Calculated properties

| Compound | Space group | Case | experiment | Functional | Remark | Result |
|---|---|---|---|---|---|---|
| bismuth selenobromide (BiSeBr) | P3m1 | 2D form, 4 layers | BiSeBr (Pnma): smallest direct gap 1.54 eV (film, room-temperature photoluminescence peak) | TPSS | - | calculated direct band gap 0.980 eV |
| Cd$_2$ZnSeTe$_2$ (010) surface | Cmc2$_1$ | 3.8 Å film | - | DFT (r2SCAN) | - | calculated direct band gap 2.298 eV |
| ZnHfN$_2$ | R-3m | - | - | hybrid DFT (HSE06) | - | calculated direct band gap 3.228 eV |
| Cd4HgS4Se | Imm2 | - | - | TASK | - | calculated direct band gap 1.687 eV |
| potassium hexafluorogermanate (K$_2$GeF$_6$) | Fm-3m | (111) facet, 14.2 Å film | - | hybrid DFT (HSE06) | - | calculated direct band gap 8.704 eV |
| AgBi$_2$S$_3$Cl | P2$_1$/m | - | - | HSE06@PBE | - | calculated direct band gap 1.979 eV |
| Sb4S3Te3 | P2/m | sheet, 2 layers | - | rVV10 | doubtful: the gap is so narrow that the bands may be crossed or inverted | calculated direct band gap 0.326 eV |
| K$_2$Pd$_3$Se$_4$ | Fmmm | - | - | HISS | - | calculated direct band gap 2.085 eV; hole effective mass m$_h$* harmonically averaged over directions 0.936 mₑ |
| Ti$_2$GeO$_6$ | P4$_2$/mnm | - | - | HISS | - | calculated direct band gap 3.810 eV |
| silicon phosphide (SiP) | R3m | 2D form, 1 layer | bulk SiP (Cmc21): band gap 1.71 eV | HSE12 | - | calculated direct band gap 3.323 eV; hole effective mass m$_h$* harmonically averaged over directions 2.770 mₑ |
| Hf$_4$PtS$_{10}$ | C2/m | - | - | HSE06+D3(BJ) | - | calculated direct band gap 2.025 eV |
| InAlS$_2$ (010) surface | Ima2 | 18.0 Å film | - | HISS | - | calculated direct band gap 2.155 eV |
| BaScCuSe$_3$ | P2$_1$/m | - | - | DFT (r2SCAN) | - | calculated direct band gap 0.635 eV |
| CdSn$_2$I$_6$ | C2/m | 2D form, 2 layers | - | HSE06+D3 | - | calculated direct band gap 2.761 eV |
| In$_2$GeTe (110) surface | I-42d | 6.8 Å film | - | HISS | - | calculated direct band gap 1.189 eV |
| hexagonal K3Bi | P63/mmc | (0001) surface, 16.3 Å film | - | DFT (LDA) | - | calculated direct band gap 0.245 eV |
| KGaH$_2$ (001) surface | Cmcm | 4.5 Å film | - | hybrid DFT (HSE06) | - | calculated direct band gap 2.126 eV |
| tin monosulfide (SnS) | P2$_1$2$_1$2$_1$ | (001) facet, 8.3 Å film | bulk SnS (α, orthorhombic): smallest direct gap 1.3 eV | HISS | - | calculated direct band gap 2.304 eV |
| Cs$_2$PtF$_4$Cl$_2$ (100) surface | I4/mmm | 10.4 Å film | - | HSE12 | - | calculated direct band gap 4.161 eV |
| TaMoSe$_3$Te | Cm | 2D form, 1 layer | - | rVV10 | - | calculated direct band gap 0.171 eV |
| Fr$_2$RbLuF$_6$ (110) surface | Fm-3m | 13.6 Å film | - | HISS | - | calculated direct band gap 7.822 eV |
| Ag$_2$CuPS$_4$ | I-4 | - | - | HLE16 | - | calculated direct band gap 2.391 eV |
| Rb$_2$Na$_3$Br$_5$ (010) surface | C2/m | 4.5 Å film | - | hybrid DFT (HSE06) | - | calculated direct band gap 5.209 eV |
| KClF$_2$ (11-20) surface | R-3m | 6.5 Å film | - | HSEsol | - | calculated direct band gap 5.160 eV |